Calculated properties

[PW91] rhombohedral RuRh [No. 166]: DOS within ~0.2 eV of EF = 0.999 states/eV per atom, ⟨vF⟩ = 6.257 10⁵ m/s
[GGA-PBEsol] monoclinic ordered Sn0.25Ge0.5Si0.25O2 [No. 6]: harmonic mean of the directional hole effective masses = 1.345 m0
[PW91] rhombohedral MgPtAs2 [No. 160]: formation energy = -0.05 eV/atom
[GLLB-SC] BeHg3Zn2Te6 [Cm]: electron effective mass = 0.04 m0
[GGA-PBE] orthorhombic ordered Mg0.5Zn0.5O [No. 65], -0.8% (001) biaxial strain (remark: without LO-TO splitting): highest Γ-point phonon frequency = 573 cm-1
[PET-MAD-S 1.6 (machine-learned potential)] tetragonal Ba2TiSnO6 [No. 123], under uniaxial strain of -1.2% in the [001] direction: strain energy Es = 1.655 meV atom⁻¹, uniaxial stress (tension positive) = -3.304 GPa
[DFT-LDA] monoclinic Cu2GeSe3 [No. 8] (remark: doubtful: it includes the strain energy of another functional's geometry): formation energy = -0.17 eV/atom [observed: Cu2GeSe3 (Cc): formation enthalpy -170 kJ/mol (at 298 K, by electromotive force measurements)]
[BLYP] tetragonal LaTiO3 [No. 140]: N(EF) = 0.519 states/eV per atom
[rigid-ion Morse (force field)] tetragonal ordered Ba0.5Sr0.5TiO3 [No. 99], -1% (110) biaxial strain (remark: doubtful): volume = 12.3 Å³ per atom
[GGA-PBEsol] cubic ScSe [No. 225], in the ScS lattice: C44 = 25.60 GPa
[GGA-PBE] monoclinic CdZn2O3 [No. 8], under uniaxial strain of +2.25% in the [100] direction: lattice parameter a = 12.77 angstrom, b-axis lattice constant = 3.356 angstrom, unit-cell edge length c = 7.976 angstrom, crystal density = 5.837 g cm⁻³, mean nearest-neighbour distance = 2.034 angstrom, minimum first-shell coordination distance d_min of O = 1.970 angstrom
[PBE+D3(BJ)] trigonal ordered In0.75Ga0.25Se [No. 156], under uniaxial strain of -1.5% in the [1-100] direction: volume = 28.0 Å³ per atom